According to DFT (PBE), orthorhombic Co3Ag (space group Pmmm) (remark: doubtful: it includes the strain energy of another functional's geometry) has a formation energy of 0.30 eV/atom.
At the DFT (PBEsol) level, LiLuO2 (space group R-3m) shows a density of 7.795 g/cm³, a mean distance to the nearest neighbour of 2.235 Å, a lattice constant a of 3.255 Å, a lattice constant c of 14.90 Å and a mean distance from the Lu site to its 6 nearest neighbours of 2.217 Å.
According to DFT-LDA, hexagonal WP (space group P-6m2) (at 2.5 GPa) has a volume of 14.0 Å³/atom. As measured, WP (Pnma) at ambient pressure has a volume of 14.39 Å³/atom (diffraction).
According to DFT (r2SCAN), Al3Te4 (space group Fd-3m) has a volume of 28.1 Å³/atom.
According to DFT-LDA, hexagonal ordered NiP0.5As0.5 (space group P-6m2) has a volume of 12.7 Å³/atom.
According to revPBE, orthorhombic TiCoPtAl (space group Pmmm) has a net magnetic moment of 0.30 μB/atom.
At the DFT (PBE) level, tetragonal TiMoCoAl5 (space group P4/mmm) (+1.5% uniaxial strain along [100]) shows a volume of 14.7 Å³/atom.
According to revTPSS, tetragonal Ba2AlTaO6 (space group P4/mmm) (remark: doubtful) has a mean electron effective mass of 0.41 m_e.